Calculations on Al₂GaN₃ [R3] with rev-vdW-DF2 yield a calculated minimum vertical band gap of 3.409 eV. When Al2GaN3 (alloy, P63mc) is measured, the band gap is 4.87 eV (film, optical transmittance and reflectance). Calculations on InBF4 [I-42m] with HSE yield a calculated minimum vertical band gap of 5.639 eV. With SCAN0, we obtain for Al₃P₂Sb [I4̄m2] a calculated minimum vertical band gap of 2.710 eV. With MS-PBEl, we obtain for Na₃H₂At [I4/mmm] (under biaxial strain of +2% in the (001) plane, other dimensions fixed) a calculated minimum vertical band gap of 3.880 eV. With HSE, we obtain for In₂ZnGeN₄ [I4̄] a calculated minimum vertical band gap of 1.504 eV. Calculations on Ga3AlP2Sb2 [P3m1] with rMGGAC yield a calculated minimum vertical band gap of 0.608 eV. Calculations on ordered Cd₀.₇₅Hg₀.₂₅Te [R3m] (+2.25% [11̄00] uniaxial strain) with evGW0@r2SCAN yield a calculated minimum vertical band gap of 0.889 eV. In experiments on Cd0.75Hg0.25Te (alloy, F-43m), the optical gap is 1.15 eV (film, electrodeposited as x = 0.72, annealed at 300 C with Hg loss, optical absorption). With AM05, we obtain for GaAl₃SbAs₃ [R3m] a calculated minimum vertical band gap of 0.647 eV. Calculations on CdSnGeZnO₄ [Pm] with evGW0@r2SCAN yield a calculated minimum vertical band gap of 1.948 eV. With HSE, we obtain for zinc sulphide (ZnS) [P6₃mc] (+1% [11̄00] uniaxial strain) a calculated minimum vertical band gap of 3.242 eV, a strain-induced change in total energy of 0.597 meV atom⁻¹ and a σ_uniaxial (tensile > 0) of 0.977 GPa. Experiment gives unstrained ZnS (sphalerite, F-43m) a band gap of 3.6 eV. With r2SCAN0, we obtain for LiNbSe₃ [R3c] a calculated minimum vertical band gap of 2.169 eV. Calculations on Rb₂TiCl₄Br₂ [I4/m] (cell parameters taken from Rb₂ZrCl₄Br₂) with TASK yield a calculated minimum vertical band gap of 2.654 eV.